Calculated properties

Task: estimate the PET-MAD-S 1.6 (machine-learned potential) result for rhombohedral Pb<sub>5</sub>C<sub>4</sub>Ge [R3m].
Answer: volume per atom 21 Å3/atom

Q: What does DFT-PBEsol give for hexagonal TaNbC<sub>2</sub> [P-6m2] (under biaxial strain of +1.6% in the (0001) plane)?
A: The volume per atom is 13 Å3/atom.

Task: estimate the DFT-PBE result for chalcopyrite ZnGeAs2 [I-42d].
Answer: volume per atom 24 Å3/atom
In experiments on it, the volume is 22.40 Å³/atom (diffraction).

Task: estimate the DFT-PBE result for C14 Laves phase Fe<sub>2</sub>Ta.
Answer: volume per atom 13 Å3/atom

Q: What does BLYP give for orthorhombic TiWO<sub>5</sub> [Amm2] ([010] axis strained uniaxially by +1.6%)?
A: The volume per atom is 14 Å3/atom.

Q: What does MACE-MPA-0 (machine-learned potential) give for TiTaO4 [I-4m2] (-1% uniaxial strain along [100])?
A: The volume per atom is 13 Å3/atom.

Task: estimate the DFT-r2SCAN result for Mo2SiGe3 [Pm] (+2% biaxial strain in the (001) plane).
Answer: volume per atom 16 Å3/atom

Task: estimate the DFT-r2SCAN result for Ba3ZrTi2O9 [Pmm2] (at 3 GPa).
Answer: volume per atom 13 Å3/atom

Task: estimate the SevenNet-l3i5 (machine-learned potential) result for tetragonal Ca<sub>2</sub>CuNiO<sub>6</sub> [P4/mmm].
Answer: volume per atom 11 Å3/atom

Q: What does MACE-MPA-0 (machine-learned potential) give for tetragonal Fe<sub>2</sub>Co<sub>2</sub>PtNi [P4mm] (under biaxial strain of +1.2% in the (001) plane)?
A: The volume per atom is 12 Å3/atom.

Q: What does DFT-PBEsol give for CsCl-type CoSi [Pm-3m]?
A: The volume per atom is 10 Å3/atom.

Q: What does rev-vdW-DF2 give for rhombohedral GeSi<sub>6</sub>C<sub>7</sub> [R3m]?
A: The volume per atom is 11 Å3/atom.

Task: estimate the DFT-PBEsol result for orthorhombic TaNb<sub>2</sub>VO<sub>10</sub> [Amm2] (under biaxial strain of +1% in the (100) plane).
Answer: volume per atom 17 Å3/atom

Q: What does DFT-PBE give for monoclinic Sn<sub>2</sub>Pb<sub>3</sub>Si<sub>3</sub> [Pm]?
A: The volume per atom is 32 Å3/atom.

Q: What does DFT-PBEsol give for cubic double perovskite Sr<sub>2</sub>ZnMoO<sub>6</sub>?
A: The volume per atom is 12 Å3/atom.
Experiment gives Sr2ZnMoO6 (I4/m) a volume of 12.46 Å³/atom (diffraction).

Task: estimate the PET-OMAD-S (machine-learned potential) result for tetragonal InAl<sub>2</sub> [I4/mmm] (under 12 GPa pressure).
Answer: volume per atom 17 Å3/atom